Task: estimate the HSE06 hybrid DFT result for Mg4AuCu [I422, tetragonal].
Answer: calculated band gap 0.0 eV

Q: What does DFT-LDA give for chalcopyrite MgSiP2 [I-42d]?
A: The calculated band gap is 1.1 eV.
Experimentally, it has a band gap of 2.34 eV (chalcopyrite, UV-vis-NIR transmittance).

Task: estimate the DD-r²SCANH result for K2In2Si3GeO12 [P1, triclinic].
Answer: calculated band gap 7.1 eV

Task: estimate the HSE06 hybrid DFT result for Ni2PtAg3Bi6 [R-3, rhombohedral] ((0001)-plane biaxial strain: +0.5%).
Answer: calculated band gap 0.0 eV

Q: What does DFT-LDA give for Mg2CdZn3O6 [P3m1, trigonal]?
A: The calculated band gap is 1.4 eV.

Q: What does OFR2 give for Ti2VC3 [P4/mmm]?
A: The calculated band gap is 0.0 eV.

Q: What does PBE0-1/3 give for ZrS2Br2 [C2/m, monoclinic] ((001)-plane biaxial strain: -1%)?
A: The calculated band gap is 3.7 eV.

Q: What does HSE06 hybrid DFT give for Tl2HgSiSe4 [I-42m, tetragonal] ((100)-plane biaxial strain: +1.5%)?
A: The calculated band gap is 1.5 eV.